DFT results

[r2SCAN] MnAgAuGa in #115: net spin moment = 0.0 μ_B/atom
[r2SCAN] ScTi₂PtN in #140: unscreened free-electron (Drude) plasma energy = 2.38 eV, unscreened plasma energy (minimum over polarisation directions) = 2.07 eV, lowest plasmon frequency = 13.17 eV, opaque-surface solar absorptance α_sol = 47 %, light transmittance τv of a 10 nm layer = 25 %, energy width ΔE of the hyperbolic window = 0.00 eV
[r2SCAN+rVV10] Rb₂PbSn₂S₄ in #12: CBM effective mass = 0.51 m₀
[r2SCAN] Sr₂Pt₄Ga₃Bi in #115: unscreened plasma frequency = 4.08 eV, root-mean-square Fermi velocity = 5.95 ×10⁵ m/s, ρλ = 18.3 ×10⁻¹⁶ Ω m², minimum plasma energy ħω_p = 2.14 eV, largest intraband plasma frequency = 4.76 eV, best-axis ρλ = 13.6 ×10⁻¹⁶ Ω m²
[r2SCAN+rVV10] C₁₀H₈BCl₂N₂ in #2: V/N = 11 Å^3/atom; vs lab value: volume 11.18 Å³/atom (100 K, diffraction)
[r2SCAN] Sm₂PdGa₁₂ in #125: ρλ along the worst axis = 50.0 ×10⁻¹⁶ Ω m²
[r2SCAN+rVV10] K2CaThTe4 in P2/m: ΔEf = -1.6 eV atom⁻¹
[r2SCAN+U] Cu₃Mn(SeO₃)₄ in #2: ΔEf = -1.0 eV atom⁻¹
[r2SCAN] LiMgTl in #194: interband contribution to ε2 at 0.5 eV = 90, interband contribution to ε2 at 0.75 eV = 55, interband contribution to ε2 at 1 eV = 38, interband contribution to ε2 at 1.25 eV = 33, interband contribution to ε2 at 1.5 eV = 20, interband contribution to ε2 at 2 eV = 11
[r2SCAN] Cu2HfTe3 in C2/m: hole effective mass along [010] = 0.14 m₀, mh* (25° from c) = 0.74 m₀, mh* at 13° from [101] = 1.1 m₀
[r2SCAN+rVV10] La₃Ge₃Cl₂ in #12: per-atom electron population of the occupied La(5d) states = 2.0, barycentre of the filled part of the La 5d band referenced to the Fermi energy = -3.05 eV, per-atom electron population of the occupied La(4f) states = 0.2, barycentre of the filled part of the La 4f band referenced to the Fermi energy = -2.46 eV, per-atom electron population of the occupied Ge(4s) states = 1.3, barycentre of the filled part of the Ge 4s band referenced to the Fermi energy = -8.61 eV
[r2SCAN] La₂Y₃Au₂ in #12: ρλ along the worst axis = 39.2 ×10⁻¹⁶ Ω m²